First-principles data

## rock salt quicklime [Fm-3m, cubic], P = 16 GPa
PET-OMAD-S (machine-learned potential) results
bulk modulus: 174 GPa
experiment: CaO (Fm-3m) at ambient pressure: bulk modulus 114 GPa (298 K, crystalline)

## Ni2In-type Mg2Sn [P63/mmc]
GGA-PBEsol results
bulk modulus: 47 GPa
experiment: Mg2Sn (Fm-3m): bulk modulus 41.3 GPa (single crystal, from measured single-crystal elastic constants)

## K4TeSe [P4/mmm, tetragonal]
GGA-PBEsol results
bulk modulus: 16 GPa

## antifluorite Li2Te [Fm-3m], at 4.5 GPa
GGA-PBEsol results
bulk modulus: 44 GPa

## titanium monosulfide [P6_3/mmc, hexagonal]
GGA-PBEsol results
bulk modulus: 154 GPa

## L12 Pd3Sc
PET-OMAD-S (machine-learned potential) results
bulk modulus: 147 GPa

## Zr2MoC2N [P3m1, trigonal]
PET-OMAD-S (machine-learned potential) results
bulk modulus: 256 GPa

## half-Heusler InLiGe
PET-OMAD-S (machine-learned potential) results
bulk modulus: 46 GPa